Computed values

GGA-PBEsol gives ScAlIn2O6 (space group R3) an elastic constant C33 of 249.9 GPa, an elastic constant C44 of 75.07 GPa, a highest zone-centre vibration of the computed cell of 631.1 cm⁻¹, an energy of mixing from ScIn3O6 and ScAl3O6 in the R3 structure of 30.04 meV/atom, a Poisson's ratio (Hill average) of 0.316 and a longitudinal speed of sound in a polycrystal of 7.026 km/s.

GGA-PBEsol predicts that WGeSi (space group I4mm) has an elastic constant C33 of 455.8 GPa and an elastic constant C44 of 177.7 GPa.

LDA gives NaAlSSe (space group R3m) an elastic constant C33 of 98.28 GPa and an elastic constant C44 of 32.77 GPa.

LDA gives GeBiSbTe4 (space group R3m) an elastic constant C33 of 55.14 GPa, an elastic constant C44 of 37.42 GPa and a Poisson's ratio (Hill average) of 0.224.

GGA-PBEsol predicts that YB2C2 (space group P4/mbm) has an elastic constant C33 of 227.5 GPa, an elastic constant C44 of 94.72 GPa, a Poisson's ratio (Hill average) of 0.212, a longitudinal speed of sound in a polycrystal of 8.999 km/s, a transverse speed of sound in a polycrystal of 5.442 km/s and an elastic Debye temperature of 832.1 K. Measurements on it find a Debye temperature of 680 K (polycrystal, calorimetric, T^3 term of the heat capacity).

GGA-PBEsol gives MgAu2PbSn2 (space group R3m) an elastic constant C33 of 81.86 GPa and an elastic constant C44 of 21.93 GPa.

GGA-PBE predicts that ordered Hf0.5Zr0.5N (space group P-6m2) has an elastic constant C33 of 528.3 GPa and an elastic constant C44 of 113.5 GPa.

GGA-PBEsol predicts that InGaSbBi (space group R3m) has an elastic constant C33 of 77.98 GPa and an elastic constant C44 of 17.93 GPa.

GGA-PBE gives Zn4Sn2SiGeO12 (space group R3) an elastic constant C33 of 274.9 GPa, an elastic constant C44 of 79.25 GPa, a highest zone-centre vibration of the computed cell of 702.4 cm⁻¹, a Poisson's ratio (Hill average) of 0.298, a longitudinal speed of sound in a polycrystal of 6.974 km/s and a transverse speed of sound in a polycrystal of 3.742 km/s.

GGA-PBEsol gives Ca3La3Pb2 (space group R-3m) an elastic constant C33 of 71.69 GPa, an elastic constant C44 of 21.52 GPa, a Poisson's ratio (Hill average) of 0.224, a longitudinal speed of sound in a polycrystal of 3.300 km/s, a transverse speed of sound in a polycrystal of 1.968 km/s and an elastic Debye temperature of 205.7 K.

GGA-PBEsol predicts that Ta2Mo2CN (space group I-4m2) has an elastic constant C33 of 434.1 GPa, an elastic constant C44 of 137.2 GPa, a Poisson's ratio (Hill average) of 0.264, a longitudinal speed of sound in a polycrystal of 6.225 km/s, a transverse speed of sound in a polycrystal of 3.525 km/s and an elastic Debye temperature of 502.1 K.

GGA-PBEsol predicts that Cd2SnGeO6 (space group R3) has an elastic constant C33 of 195.1 GPa, an elastic constant C44 of 77.09 GPa, a highest zone-centre vibration of the computed cell of 704.1 cm⁻¹, a Poisson's ratio (Hill average) of 0.296, a longitudinal speed of sound in a polycrystal of 6.074 km/s and a transverse speed of sound in a polycrystal of 3.270 km/s.

GFN1-xTB (tight binding) predicts that Si5CGe4 (space group I-4m2) has an elastic constant C33 of 138.7 GPa and an elastic constant C44 of 53.36 GPa.

PBE+D3(BJ) predicts that ZrMoS4 (space group P-6m2) has an elastic constant C33 of 57.36 GPa, an elastic constant C44 of 8.39 GPa and a Poisson's ratio (Hill average) of 0.302.

GGA-PBEsol gives Li4PH (space group I41/a) an elastic constant C33 of 78.84 GPa, an elastic constant C44 of 22.49 GPa, a highest zone-centre vibration of the computed cell of 927.0 cm⁻¹, a Poisson's ratio (Hill average) of 0.307, a longitudinal speed of sound in a polycrystal of 6.455 km/s and a transverse speed of sound in a polycrystal of 3.406 km/s.

GGA-PBEsol gives Ga2NP (space group P3m1) an elastic constant C33 of 253.6 GPa and an elastic constant C44 of 51.53 GPa.